Calculated properties

At the PET-MAD-S 1.6 (machine-learned potential) level, 2H-SiC in P63mc (-1.2% biaxial strain in the (10-10) plane) (remark: without LO-TO splitting) shows an ω$_{max}$(Γ) of 851 cm^-1. In experiments on unstrained SiC (3C (zinc blende), F-43m), the highest zone-centre phonon is 797.5 cm⁻¹ (292 K, FTIR reflectance). At the DFT (PBE) level, Cu2InScO4 in P2/m (remark: doubtful) shows a directional harmonic mean hole mass ⟨1/m$_{h}$*⟩⁻¹ of 3.312 m_0. At the r²SCAN+rVV10 level, the lutetium lead oxide Lu$_{2}$Pb$_{2}$O$_{7}$ in No. 12 (remark: doubtful) shows a directional harmonic mean hole mass ⟨1/m$_{h}$*⟩⁻¹ of 3.425 m_0. At the MACE-MPA-0 (machine-learned potential) level, the calcium scandium niobium oxide CaSc$_{2}$NbO$_{6}$ in No. 155 shows a minimum optical phonon frequency ω$_{min}$ at the Γ point (imaginary modes negative) of -262.1 cm^-1. According to PET-MAD-S 1.6+D3(BJ) (machine-learned potential), ordered Sc$_{0.8}$Al$_{0.2}$N in No. 139 has a Hill shear modulus of 179.5 GPa, a Young's modulus E in the Hill approximation of 418.9 GPa, an elastic modulus C$_{11}$ of 452.0 GPa, an elastic modulus C$_{12}$ of 69.68 GPa, an elastic modulus C$_{13}$ of 101.5 GPa and an elastic modulus C$_{33}$ of 436.6 GPa. At the DFT (PBEsol) level, the Mn-Fe-Co compound MnFeCo$_{6}$ in No. 123 (+1.2% equibiaxial strain in (100)) shows a c of 7.008 angstrom, a volumetric mass density of 9.168 g/cm³, a mean nearest-neighbor separation of 2.433 angstrom, a minimum distance from Fe to its nearest neighbors of 2.450 angstrom, a maximum distance from Fe to its first-shell neighbors of 2.500 angstrom and a perpendicular strain ε$_{⊥}$ along the (100) normal of -1.070 %. According to MS2, the lanthanum lead tantalum oxide LaPb$_{2}$TaO$_{6}$ in No. 146 has a computed band-gap energy of 2.45 eV. According to DFT (PBE), NiAs-type SnCu has a mean atomic volume of 19.4 Å³/atom. In the lab, SnCu (P63/mmc) shows a volume of 19.33 Å³/atom (diffraction).